formula & space group & case & method & remark & result & observed \\
\hline
Ca$_2$La$_2$Ir & #123 & - & r²SCAN & - & electronic DOS in a window of about ±0.4 eV centered on the Fermi energy 0.890 states/eV per atom; max. Γ phonon freq. (computed cell) 218.2 cm^-1 & - \\
La$_2$Rh$_3$Pt & #166 & - & GGA-PBEsol & - & cell volume per atom 18 Å3/atom & - \\
Mg$_6$ZnO$_7$ & #139 & +1.6% isotropic strain within the (110) plane & GGA-PBEsol & - & minimum optical phonon frequency ω$_{min}$ at the Γ point (imaginary modes negative) 103.9 cm^-1; orientation-averaged phonon thermal conductivity at room temperature 16.59 W m⁻¹ K⁻¹; phonon thermal conductivity κ$_{ph}$ in the plane normal to c at room temperature 19.73 W m⁻¹ K⁻¹; average lattice thermal conductivity of the isotopically pure crystal at room temperature 17.28 W m⁻¹ K⁻¹ & - \\
TiB & Cmcm & - & r²SCAN & - & ΔE$_f$ -0.9 eV atom⁻¹ & TiB (Pnma): formation enthalpy = -167.2 kJ/mol (SHS calorimetry) \\
Ti$_4$C$_3$O & #65 & - & r²SCAN & - & ΔE$_f$ -1.5 eV atom⁻¹ & - \\
SrAl$_2$Bi$_2$ & #194 & - & r²SCAN & - & ΔE$_f$ -0.4 eV atom⁻¹ & - \\
Ti$_2$InN & #166 & - & PBEsol+DMFT & - & largest persistent d-electron local moment in the paramagnet 0.151 Bohr magnetons; largest instantaneous d-electron local moment 1.564 Bohr magnetons; mass enhancement m*/m 1.238 & - \\
MgPb3O4 & P-43m & - & HSE06 & - & calculated direct band gap 2.023 eV; reciprocal of the direction-averaged inverse hole effective mass 0.937 m_e & - \\
Rh$_3$Cu$_6$In$_2$Sn & #12 & - & r²SCAN & - & average bond length from In to its 12 closest atoms 2.720 angstrom; average bond length from Sn to its 12 closest atoms 2.715 angstrom & - \\
B$_3$GaN$_4$ & #156 & - & r²SCAN & - & minimum optical phonon frequency ω$_{min}$ at the Γ point (imaginary modes negative) 177.4 cm^-1 & - \\
PtCu & #129 & - & WC & doubtful: it includes the strain energy of another functional's geometry & ΔE$_f$ -0.1 eV atom⁻¹ & - \\
WMo$_3$S$_8$ & #187 & - & GFN1-xTB (tight binding) & doubtful: it relaxed to a cell whose proportions differ from the given one's by over 8% & calculated direct band gap 0.884 eV & - \\
Al5C3N & P63mc & +1.5% biaxial strain in the (10-10) plane & PET-MAD-S 1.6 (machine-learned potential) & - & cell volume per atom 12 Å3/atom & unstrained Al5C3N (P63mc): volume = 11.22 Å³/atom (diffraction) \\
WV2C3 & Amm2 & - & HSE12s & - & electronic DOS in a window of about ±0.2 eV centered on the Fermi energy 0.214 states/eV per atom; spin polarization near the Fermi level -15.11 %; maximum local spin moment 0.926 Bohr magnetons & - \\
In$_2$SnTe$_5$ & #1 & - & GGA-PBEsol & - & ΔE$_f$ -0.1 eV atom⁻¹ & - \\
BaPt$_4$Cd & #216 & +1% isotropic strain within the (001) plane & HSE06 & - & minimum optical phonon frequency ω$_{min}$ at the Γ point (imaginary modes negative) 60.32 cm^-1 & - \\